Computed values

RbBiGeS4 [P21/c, no. 14] | r2SCAN, corrected for spin-orbit coupling | formation enthalpy: -0.71 eV/atom
La2Zr2O7 [Fd-3m] | r2SCAN+rVV10 | cohesive energy: 7.52 eV/atom
spinel cadmium chromite [Fd-3m, no. 227] | HSE06+D3 | spin moment of chromium: 2.46 Bohr magnetons
rhombohedral boron carbide | B3LYP | orientation-averaged shear modulus G: 198 GPa | isotropic Young's modulus: 460 GPa | isotropic Poisson ratio ν: 0.165 | second-order elastic constant C11: 523 GPa | second-order elastic constant C12: 97.5 GPa | second-order elastic constant C13: 67.1 GPa [experimental value: shear modulus 188 GPa (ceramic, hot-pressed, 99.6% dense, resonance frequency), Young's modulus 441 GPa (rhombohedral, 293 K), Poisson's ratio 0.1723 (polycrystal, from ultrasonic wave speeds)]
cubic cobalt(II,III) oxide | PBEsol (remark: in its own antiferromagnetic order) | magnetic moment per atom: 0.00 μB per atom
brucite (magnesium hydroxide) | r2SCAN0 (remark: the highest of several in any direction) | zone-centre longitudinal optic mode frequency: 3978 cm⁻¹
perovskite KCoF3 [Pm-3m] | optB88-vdW | unit-cell edge length a: 4.071 Å [experimental value: a = 4.071 Å (diffraction)]
Ni3S4 (trinickel tetrasulfide) [Fd-3m, no. 227] | PBEsol | formation enthalpy: -0.48 eV/atom [experimental value: formation enthalpy -301.2 kJ/mol (298 K)]